Calculated properties

formula & symmetry & system & method & remark & result & experiment \\
\hline
Sc2S3 & C2/m & Br substituting for S (site 1 of 2), 1 in 18 & optB88-vdW & - & calculated largest spacing between adjacent energy levels near the Fermi level 0.937 eV; calculated gap between the highest occupied and lowest unoccupied levels 0.000 eV & undoped Sc2S3 (Fddd): band gap = 2.78 eV \\
ordered Ge$_{0.25}$Sn$_{0.75}$O$_{2}$ & No. 71 & P substitutional on O (site 3 of 3), 1 of 16 replaced & DFT-PBE & - & net magnetic moment of the simulation cell (spin only) 0.926 Bohr magnetons; maximum local spin moment 0.348 Bohr magnetons & - \\
wurtzite Si$_{0.5}$Ge$_{0.5}$(11$\bar{2}$0) surface & - & H-passivated thin film, t = 11.9 Å & DFT-r2SCAN & - & IP 4.6 eV & - \\
ordered Al$_{0.75}$In$_{0.25}$ & No. 139 & - & DFT-r2SCAN & doubtful & D(E) averaged from about 0.4 eV below to about 0.4 eV above E$_{F}$ 0.422 states/eV per atom & - \\
MnGa2S4 & I-4 & - & DFT-PBE & - & lattice parameter along the a axis 5.481 Å; c 10.47 Å & a = 5.46 Å (single crystal, X-ray diffraction) \\
calcite-type indium orthoborate & - & - & DFT-PBE & - & V/N 11 Å³/atom & volume = 10.36 Å³/atom (296 K, diffraction) \\
Sb$_{2}$SeTe$_{2}$ & No. 6 & two-dimensional (2D) nanosheet, 1-layer slab & PBE+D3(BJ) & doubtful & E$_{vac}$ − E$_{CBM}$ 4.4 eV & - \\
Cd3SSe2 & I-4m2 & - & DFT-r2SCAN & - & calculated smallest direct gap 1.146 eV & - \\
InGaSe2 & R3m & P substituting for Se (next to 3 In), 1 in 14 & PBE+D3(BJ) & - & lattice parameter along the a axis 3.908 Å; c 23.82 Å; avg. dopant–NN distance (3 neighbors) 2.497 Å; per-atom volume change ΔV/V$_{0}$ -1.622 % & - \\
In$_{2}$GaAs$_{3}$(11$\bar{2}$0) surface & No. 156 & 8.5 Å thin film & DFT-PBE & - & surface energy σ 0.4 J m⁻² & - \\
Cu3Ni3Se5S & P3m1 & - & DFT-PBEsol & - & V/N 18 Å³/atom & - \\
Pb$_{3}$Sn$_{3}$S$_{5}$Se & No. 8 & - & r2SCAN0 & doubtful & calculated largest spacing between adjacent energy levels near the Fermi level 0.741 eV; calculated gap between the highest occupied and lowest unoccupied levels 0.741 eV & - \\
ordered WSe$_{0.5}$Te$_{1.5}$ & No. 156 & neutral vacancy on the Se sublattice, supercell size: 24 atoms, reference: pure elements & MACE-MPA-0 (machine-learned potential) & doubtful: it includes the strain energy of another functional's geometry & defect formation energy 3.0 eV & - \\
beta-germanium(IV) nitride & - & - & HSE06@PBE & - & calculated smallest direct gap 3.128 eV & - \\
NbW3 & P4/mmm & - & DFT-PBEsol & doubtful & D(E) averaged from about 0.4 eV below to about 0.4 eV above E$_{F}$ 0.423 states/eV per atom; enthalpy of mixing ΔH$_{mix}$ with respect to pure Im$\bar{3}$m niobium and Im$\bar{3}$m tungsten -47.11 meV per atom & - \\
Hf$_{5}$CN$_{4}$ & No. 87 & neutral native N interstitial, supercell of 30 atoms & PW91 & - & D(E) averaged from about 0.4 eV below to about 0.4 eV above E$_{F}$ 0.218 states/eV per atom & - \\
millerite (nickel monosulfide) & No. 160 & - & DFT (LDA) & - & ΔH$_{f}$ -0.6 eV per atom & formation enthalpy = -82 kJ/mol (millerite, 298.15 K) \\
Ce2NiSi3 & P-6m2 & (11-20) surface, 4.0 Å film & DFT-r2SCAN & - & calculated bandgap 0.0 eV & - \\
ordered W$_{0.5}$Mo$_{0.5}$Si$_{2}$(100) surface & No. 65 & 6.8 Å thin film & DFT-PBE & - & work function 4.2 eV & - \\
arsenic(III) iodide (AsI$_{3}$) & - & two-dimensional (2D) nanosheet & DFT-PBEsol & - & lattice parameter along the a axis 7.092 Å; geometric thickness (center to center of the outermost atoms) 3.325 Å & - \\
CsK3Ta2Cl12 & P-4m2 & - & DFT-PBE & doubtful: the average over energy may be far from the value at the Fermi level itself, and can even change the other way & D(E) averaged from about 0.4 eV below to about 0.4 eV above E$_{F}$ 0.546 states/eV per atom & - \\
ordered Ga$_{0.5}$Al$_{0.5}$N & No. 156 & - & HSE06@PBE & - & calculated smallest direct gap 3.985 eV & - \\
W2MoSi6 & C2/m & As substituting for Si (next to 2 Mo, 5 Si and 3 W), 1 in 30 & DFT-r2SCAN & - & lattice parameter along the a axis 8.450 Å; unit-cell parameter b 3.215 Å; c 9.650 Å; avg. dopant–NN distance (10 neighbors) 2.648 Å; per-atom volume change ΔV/V$_{0}$ 0.505 % & - \\
Au3In & Pmmn & (100) surface, 7.1 Å film & DFT-PBE & - & work function 4.7 eV & - \\
NbW3Se8 & Pmm2 & neutral Se vacancy (site 1 of 4), 24-atom cell & r2SCAN+D3(BJ) & - & average outward movement of the atoms coordinating the defect site -0.059 Å; largest host-atom relaxation distance 0.082 Å & - \\
CdZn5S6 & P3m1 & In substituting for Zn (site 3 of 5), 1 in 15 & DFT-PBE & doubtful: the moment doesn't fit the electron count, so bands are partly filled on this k-mesh & net magnetic moment of the simulation cell (spin only) 0.875 Bohr magnetons; maximum local spin moment 0.224 Bohr magnetons & - \\
Hg$_{3}$AsSe$_{3}$SI & No. 186 & - & DFT (LDA) & - & calculated smallest direct gap 1.156 eV & - \\
CuBiOTe(100) surface & No. 129 & 4.1 Å thin film & DFT-r2SCAN & - & IP 3.8 eV & - \\
Na$_{2}$ReI$_{6}$ & No. 148 & two-dimensional (2D) nanosheet, thickness of 2 layers & rev-vdW-DF2 & - & IP 6.0 eV & - \\
ordered NbAs$_{0.5}$P$_{0.5}$ & No. 44 & neutral As-on-Nb antisite defect (next to 2 As and 4 P), supercell of 36 atoms & DFT-r2SCAN & - & D(E) averaged from about 0.4 eV below to about 0.4 eV above E$_{F}$ 0.356 states/eV per atom & - \\
ordered Sn$_{0.5}$Ge$_{0.25}$Si$_{0.25}$ & - & (010) slab, around 8 Å in thickness, indices relative to the ordered structure's axes, outermost Ge exchanged for As & DFT-r2SCAN & - & calculated bandgap 0.0 eV & - \\
AgInCr4Se8 & F-43m & - & DFT (LDA) & doubtful & D(E) averaged from about 0.4 eV below to about 0.4 eV above E$_{F}$ 0.141 states/eV per atom; spin polarization P close to the Fermi level 59.61 % & - \\